crystal & symmetry & system & theory & remark & net magnetic moment μ [μB per atom] & experiment \\
\hline
Cs4CrSiBr12 & R-3m & - & TM & - & 0.13 & - \\
Co5AgCu & I4mm & - & r2SCAN meta-GGA & - & 1.29 & - \\
tetragonal Co$_{2}$Pt$_{4}$AuPd & P4mm, #99 & - & HSE12 & - & 0.71 & - \\
orthorhombic HMnOI & Pmc2$_{1}$, #26 & - & r2SCAN+rVV10 & - & 0.00 & - \\
trigonal TaMoCo$_{8}$Al$_{2}$ & P3m1, #156 & - & DFT (PBEsol) & - & 0.22 & - \\
tetragonal CrCo$_{4}$Rh$_{2}$Pd & P$\bar{4}$m2, #115 & - & DFT (PBEsol) & doubtful & 0.67 & - \\
Heusler Co$_{2}$MnGa & - & +3.6% biaxial strain in the (001) plane, other dimensions held & DFT (PBEsol) & - & 1.04 & unstrained Co2MnGa (cubic Heusler, Fm-3m): saturation moment per atom = 1.01 μB \\
monoclinic TiVPtS$_{6}$ & Cm, #8 & -1% biaxial strain in the (010) plane & HSE06+D3(BJ) & - & 0.11 & - \\
Ba2LaRuO6 & R-3 & +1.6% uniaxial strain along [1-100], other dimensions held & TASK & - & 0.30 & - \\
tetragonal VCrPt$_{2}$ & P4/mmm, #123 & - & DFT (PBEsol) & doubtful: the run may have ended in a false, metastable or unconverged electronic or spin state & 0.00 & - \\
FeCo2Ge & P4/mmm & - & r2SCAN meta-GGA & - & 1.45 & FeCo2Ge (full-Heusler, Fm-3m): saturation moment per atom = 1.435 μB \\
cubic Ba2 Co1 O6 W1 & Fm3̄m, #225 & - & TPSS & - & 0.30 & saturation moment per atom = 0.21 μB (in a saturating field, 1.6 K, pulsed-field magnetization) \\
Mn3PtPdNi7 & Pmmm & at 3 GPa & WC & - & 1.19 & - \\
tetragonal Fe$_{2}$Pd$_{5}$Ni$_{2}$Si & P4/mmm, #123 & - & r2SCAN meta-GGA & - & 0.89 & - \\
CoNi5 & P-62m & - & HLE17 & - & 0.78 & - \\
tetragonal Ti$_{4}$CoCu$_{8}$Al$_{3}$ & P4/mmm, #123 & -1.6% biaxial strain in the (001) plane & HISS & doubtful: the cells may be in different spin or electronic states, so their differences needn't come from the stated change & 0.39 & - \\
cubic perovskite TlNiF3 & Pm-3m & - & DFT (PBEsol) & - & 0.00 & TlNiF3 (6H, P63/mmc): saturation moment per atom = 0.084 μB (77 K) \\
Ag2FeCuP2O8 & P-4 & - & r2SCAN meta-GGA & - & 0.36 & - \\
tetragonal SrVCoP$_{2}$ & I$\bar{4}$m2, #119 & - & DFT (PBEsol) & - & 0.09 & - \\
tetragonal Ba$_{2}$MnSO$_{6}$ & P4/mmm, #123 & - & DFT (PBEsol) & not the ground state & 0.35 & - \\
Fe4Co4N & I4/mmm & +1.2% shear strain between [110] and [001] & r2SCAN meta-GGA & - & 1.98 & - \\
rhombohedral CsDyO$_{2}$ & R$\bar{3}$m, #166 & - & OFR2 & - & 1.25 & - \\
monoclinic FeCoMnNi & P2/m, #10 & - & r2SCAN meta-GGA & not the ground state & 2.07 & FeCoMnNi (fcc, Fm-3m): saturation moment per atom = 0.19 μB (as-cast, not at 0 K) \\
post-perovskite Fe$_{2}$O$_{3}$ & - & - & r2SCAN-L & - & 1.80 & Fe2O3 (maghemite (γ)): saturation moment per atom = 0.476 μB (0 K) \\